First-principles data

Al2As3In2N (Pm, no. 6), -2.4% uniaxial strain along [100]; LDA; computed band gap: 0.00 eV
aluminum nitride (AlN) (F-43m, no. 216), -1% uniaxial strain along [001]; PBE0+D4; computed band gap: 5.19 eV; vs expt.: unstrained AlN (zinc blende, F-43m): band gap = 5.34 eV (indirect)
L12 Co3Nb (Pm-3m, no. 221), -1% biaxial strain in the (001) plane; SCAN; computed band gap: 0.00 eV
C2SiZr (P63mc, no. 186); HSE06@PBE; computed band gap: 1.61 eV
AlB5P6 (Cm, no. 8), -0.8% uniaxial strain along [100]; HSE06@PBE; computed band gap: 1.64 eV
trigonal iridium ditelluride; r2SCAN; computed band gap: 0.00 eV; vs expt.: IrTe2 (C2/m): band gap = 0 eV (a metal, no gap)
MoNbS6W (Cm, no. 8), +2% biaxial strain in the (100) plane; GFN1-xTB (tight binding); computed band gap: 0.00 eV
orthorhombic BTO, -1.2% biaxial strain in the (100) plane; GW (G0W0@PBEsol); computed band gap: 3.96 eV; vs expt.: unstrained BaTiO3 (tetragonal, P4mm): band gap = 3.3 eV
Li2O2Pb (C2/c, no. 15); HSE03; computed band gap: 3.19 eV
rock-salt RbCl (Fm-3m), at 0.5 GPa; GW (G0W0@PBE); computed band gap: 7.90 eV; vs expt.: RbCl (NaCl structure, Fm-3m) at ambient pressure: band gap = 8.5 eV
O4SiSn (Cmmm, no. 65), -0.8% uniaxial strain along [100]; PBE0@PBE; computed band gap: 4.84 eV
hexagonal GeMnNi, -3% biaxial strain in the (0001) plane, other dimensions held; PBE; computed band gap: 0.00 eV
CuMg (P4mm, no. 99); vdW-DF2; computed band gap: 0.00 eV
InN2Sc (P3m1, no. 156), at 9 GPa; GW (G0W0@PBE); computed band gap: 1.08 eV
Ba4Nb2O9 (P63/m, no. 176), +2.4% biaxial strain in the (0001) plane; PBEsol; computed band gap: 3.65 eV
AlGaN2 (P3m1, no. 156), -1% uniaxial strain along [0001]; HSE06@PBE; computed band gap: 4.16 eV
Mg2TeS (P4/mmm); PBE0@PBE; computed band gap: 2.34 eV
cubic PTO; r2SCAN; computed band gap: 1.96 eV
h-boron nitride, +3% biaxial strain in the (0001) plane; HSE06@PBE; computed band gap: 4.57 eV; vs expt.: unstrained BN (h-BN, P63/mmc): band gap = 6.1 eV
RbF (P63/mmc); GW (G0W0@PBE); computed band gap: 8.12 eV; vs expt.: RbF (Fm-3m): band gap = 10.4 eV
Al2Ga3InSb6 (Cm, no. 8); SCAN; computed band gap: 0.00 eV
ScTeCl, sheet, on the lattice of GaTeCl; HSE06; computed band gap: 2.82 eV
Ag2HgSr (Cmcm, no. 63), +3.6% uniaxial strain along [001], other dimensions held; LDA; computed band gap: 0.00 eV
HfZrO4 (R-3m), at 4 GPa; RPBE; computed band gap: 3.56 eV